Simulation summary

With SevenNet-0 (machine-learned potential), we obtain for CaGe (space group Cmcm) a V/N of 25.1 Å³/atom.
With PET-OMat-S (machine-learned potential), we obtain for Fe2GeSi (space group P-6m2) a V/N of 13.7 Å³/atom.
In the lab, ZnTe (F-43m) shows a volume of 28.22 Å³/atom (diffraction). With Stillinger-Weber (force field), we obtain for ZnTe (space group F-43m) a V/N of 28.4 Å³/atom.
Calculations on C14 Laves phase ZrRe$_2$ with DFT-r2SCAN yield a V/N of 17.4 Å³/atom.
Experiment gives Sr2Si (Pnma) a volume of 33.35 Å³/atom (diffraction). Calculations on orthorhombic Sr$_2$Si (space group Pnma) with PET-OMAD-S (machine-learned potential) yield a V/N of 31.9 Å³/atom.
With DFT-r2SCAN, we obtain for Zn5S4Se (space group Imm2) a V/N of 20.1 Å³/atom.
Calculations on ordered Sn$_{0.25}$Ge$_{0.25}$Si$_{0.5}$O$_2$ (space group Pm) with DFT-PBEsol yield a V/N of 9.3 Å³/atom.
As measured, InGaO3 (P63/mmc) has a volume of 11.42 Å³/atom (diffraction). With MACE-MPA-0 (machine-learned potential), we obtain for monoclinic InGaO3 (space group C2/m) a V/N of 12.9 Å³/atom.
Calculations on ordered Al$_{0.5}$Ga$_{0.5}$P (space group P-4m2) with DFT-PBEsol yield a V/N of 20.3 Å³/atom.
Calculations on ordered Ga$_{0.25}$Al$_{0.75}$P$_{0.25}$As$_{0.75}$ (space group R3m) with PET-OMAD-S (machine-learned potential) yield a V/N of 22.2 Å³/atom.
Calculations on TaNb2P3 (space group P-6m2) with SevenNet-0 (machine-learned potential) yield a V/N of 16.1 Å³/atom.
With MACE-MPA-0 (machine-learned potential), we obtain for Ta2NbCN2 (space group Amm2) a V/N of 11.6 Å³/atom.
With DFT-r2SCAN, we obtain for TiSi (space group Cmmm) a V/N of 14.4 Å³/atom.
Experimentally, Ag2O (Pn-3m) has a volume of 17.98 Å³/atom (diffraction). Calculations on cubic Ag$_2$O with DFT-PBEsol yield a V/N of 17.4 Å³/atom.
With PET-OMat-S (machine-learned potential), we obtain for CoNiPt6Si8 (space group Cm) a V/N of 14.5 Å³/atom.
With MACE-MPA-0 (machine-learned potential), we obtain for ordered Si$_{0.5}$Ge$_{0.5}$O$_2$ (space group P1) a V/N of 18.8 Å³/atom.
Calculations on ordered CoNiHf$_{0.5}$Zr$_{0.5}$Si$_2$ (space group C222) with DFT-PBEsol yield a V/N of 13.2 Å³/atom.
Calculations on ZrTa$_2$C$_3$ (space group P2$_1$/m) with DFT-PBEsol yield a V/N of 11.5 Å³/atom.
Calculations on CdTa$_2$O$_6$ (space group C2/m) with optB88-vdW yield a V/N of 13.5 Å³/atom.
Calculations on HfZrNbN3 (space group P3m1) with DFT-r2SCAN yield a V/N of 11.5 Å³/atom.
Experimentally, GaPO4 (P3121) has a volume of 12.74 Å³/atom (293 K, diffraction). With DFT-PBEsol, we obtain for α-GaPO4 (space group P3121) a V/N of 13.0 Å³/atom.
Calculations on B1 CsBr with DFT-PBEsol yield a V/N of 46.7 Å³/atom.
With DFT-PBEsol, we obtain for Hf2Zr3N5 (space group Immm) a V/N of 11.6 Å³/atom.
Calculations on ordered Ge$_{1.5}$SnSi$_{0.5}$N$_4$ (space group C2) with DFT (LDA) yield a V/N of 11.9 Å³/atom.